Simulation summary

compound; symmetry; case; method; remark; VBM depth below vacuum [eV]; expt.
diamond cubic elemental silicon(1 1 0); -; 7.7-Å-thick slab passivated with hydrogen; DFT (LDA); -; 4.87; -
GaS (gallium monosulfide); R-3m; sheet, N = 3 layers; PBEsol+D3; -; 5.66; GaS (P63/mmc): ionisation energy = 6.5 eV (ultraviolet photoemission in ultrahigh vacuum)
In4TeSeS2; Cm; sheet, N = 2 layers; r²SCAN+D3(BJ); doubtful; 5.66; -
In6Te2SSe3; -; sheet; PBE+D3(BJ); doubtful; 5.67; -
wulfenite (PbMoO4); I41/a; (001) surface, 9.2 Å film; HSE06@PBE; -; 8.02; -
CuPt-ordered GaAlAs2(11-20); -; film 6.0 angstroms in thickness; HSE06@PBE; -; 5.54; -
cubic indium monophosphide(1 1 0); F-43m; film 12.5 angstroms in thickness; HSE06@PBE; -; 5.58; ionisation energy = 5.69 eV ((110) face, photoelectric threshold)
A-gadolinium sesquioxide(0001); -; film 5.8 angstroms in thickness; DFT-PBEsol; -; 5.82; -
HfSiO4 (hafnium(IV) silicate); P2_1/c; (0 0 1) face, film 10.0 angstroms in thickness; rSCAN; -; 6.23; -
Mg2PCl(11-20); P3m1; film 11.9 angstroms in thickness; DFT-PBE; -; 5.00; -
alpha-stannous sulfide(1 1 0); -; film 7.6 angstroms in thickness; DFT (LDA); -; 5.38; SnS (Pnma): ionisation energy = 4.71 eV (single crystal, 300 K, XPS)
PbSbO2Br(1 0 0); I4mm; film 3.9 angstroms in thickness; DFT-PBE; -; 5.68; -